DFT results

We ran RPBE on orthorhombic ordered Cd0.5Zn0.5Mn2O4 (space group F222, No. 22) and found that its computed band gap is 0.87 eV.

In experiments on unstrained Fe2O3 (R-3c), the band gap is 2.1 eV (300 K). We ran r2SCAN on alpha-Fe2O3 (space group R-3c) (+3% biaxial strain in the (0001) plane) (remark: doubtful: the run may have ended in a false, metastable or unconverged electronic or spin state) and found that its computed band gap is 1.26 eV.

We ran LDA on orthorhombic Co4Ni3Cu (space group Pmmm, No. 47) (ε_[010] = +1.5%, uniaxial) and found that its computed band gap is 0.00 eV.

We ran PBE0@PBE on trigonal GeBiSb3Te7 (space group P3m1, No. 156) (biaxially strained by +0.75% in the (0001) plane) (remark: doubtful: the step to a band edge, which was taken from another method's bands, may not hold here) and found that its computed band gap is 1.05 eV.

Experiment gives unstrained LaSi2 (I41/amd) a band gap of 0 eV (a metal, no gap). We ran r2SCAN+D3(BJ) on alpha-ThSi2-type lanthanum disilicide (applied [110]–[001] shear of +2.25%) and found that its computed band gap is 0.00 eV.

When tetragonal ordered Sn0.5Ge0.5O (space group P4/nmm, No. 129) (+1.6% biaxial (001) strain at constant perpendicular cell length) is calculated with rev-vdW-DF2, the computed band gap is 1.13 eV.

We ran revPBE+SOC on monoclinic ordered In0.75Ga0.25As0.75Sb0.25 (space group Pm, No. 6) (remark: doubtful: so small a gap may close between the k-points) and found that its computed band gap is 0.03 eV.

We ran r2SCAN on tetragonal Li6SiWSe8 (space group P-42m, No. 111) and found that its computed band gap is 0.00 eV.